Calculations on trigonal Ni3Ag2Cu3In4 (space group P3m1) with GGA-PBEsol yield a volume of 15.1 Å³ per atom. With PET-OMat-S+D3(BJ) (machine-learned potential), we obtain for In3AlPAs3 (space group R3m) (+1.5% biaxial strain in the (0001) plane) a volume of 26.8 Å³ per atom. With GFN1-xTB (tight binding), we obtain for CaF2-type NiSi2 (-3% [001] uniaxial strain) a volume of 15.0 Å³ per atom. When unstrained NiSi2 (Fm-3m) is measured, the volume is 13.17 Å³/atom (diffraction). Calculations on orthorhombic ZnAg7 (space group Pmm2) with GFN1-xTB (tight binding) (remark: doubtful: it relaxed to a cell whose proportions differ from the given one's by over 8%) yield a volume of 19.1 Å³ per atom. With GGA-PBEsol, we obtain for AuCuIn8 (space group C222) a volume of 23.3 Å³ per atom. With EAM (force field), we obtain for cubic MoCo2 (space group Fd-3m) (-2.4% (001) biaxial strain) a volume of 12.8 Å³ per atom. Calculations on orthorhombic ordered Hf0.25Zr0.75O2 (space group Cmmm) with r²SCAN yield a volume of 12.8 Å³ per atom. With r²SCAN, we obtain for VNbCN (space group R3m) a volume of 10.0 Å³ per atom. With r²SCAN, we obtain for InGa2AlO6 (space group R3) (-0.5% uniaxial strain along [1-100]) a volume of 10.1 Å³ per atom. With PW91, we obtain for trigonal InBN2 (space group P3m1) a volume of 10.7 Å³ per atom. Calculations on trigonal CoRu (space group P3m1) with GGA-PBEsol yield a volume of 12.0 Å³ per atom. With MACE-MPA-0 (machine-learned potential), we obtain for orthorhombic FeCoNi (space group Amm2) (-3% (001) biaxial strain) a volume of 11.0 Å³ per atom. Calculations on rhombohedral ordered ZnS0.4Se0.4Te0.2 (space group R3m) with Stillinger-Weber (force field) yield a volume of 23.0 Å³ per atom. With MACE-MPA-0 (machine-learned potential), we obtain for PbSrSn2O6 (space group Fm-3m) a volume of 13.9 Å³ per atom. With LDA, we obtain for trigonal GaAlBN3 (space group P3m1) a volume of 9.1 Å³ per atom. With PBE+U, we obtain for orthorhombic MnB3O6 (space group Ibam) a volume of 9.6 Å³ per atom. With r²SCAN, we obtain for B2 NiMn (space group Pm-3m) a volume of 12.5 Å³ per atom. Measurements on it find a volume of 13.23 Å³/atom (diffraction). Calculations on D022 TiAl3 (space group I4/mmm) with GGA-PBEsol yield a volume of 15.6 Å³ per atom. With GGA-PBEsol, we obtain for rhombohedral Li2HfMoO6 (space group R3) (+0.8% (0001) biaxial strain) a volume of 11.2 Å³ per atom. With GGA-PBE, we obtain for KAgH2O2 (space group Pm) a volume of 14.4 Å³ per atom. With MACE-MPA-0 (machine-learned potential), we obtain for rhombohedral ordered Sn0.5Ge0.5Hf0.5Zr0.5O3 (space group R3m) a volume of 15.0 Å³ per atom. With GGA-PBE, we obtain for tetragonal LuVN2F2 (space group P-4m2) a volume of 11.7 Å³ per atom. Calculations on rock-salt BaTe (-2.4% [001] uniaxial strain) with PET-OMat-S (machine-learned potential) yield a volume of 43.8 Å³ per atom. Experimentally, unstrained BaTe (Fm-3m) has a volume of 42.62 Å³/atom (diffraction). Calculations on tetragonal PbGe (space group I-4m2) with GGA-PBE yield a volume of 26.4 Å³ per atom.